[EAM (force field)] B2 CuPd: cell volume per atom = 13.7 Å^3/atom [observed: volume 13.34 Å³/atom (diffraction)]
[LDA] monoclinic TiZrS4 [No. 12]: cell volume per atom = 19.1 Å^3/atom
[PBEsol+SOC] L10 PtNi [No. 123]: density of states within about 0.4 eV of the Fermi energy = 1.549 states/eV per atom, highest spin magnetic moment among all atomic sites = 0.581 μ_B, largest orbital moment magnitude on any atom = 0.091 μ_B [observed: Ni0.5Pt0.5 (alloy, Fm-3m): ordered moment 0.28 μB (for Ni, magnetic diffuse neutron scattering)]
[WC] tetragonal AlCdZnRh4Ti [No. 123], periodic 1/1 multilayer: computed band gap E_g = 0.00 eV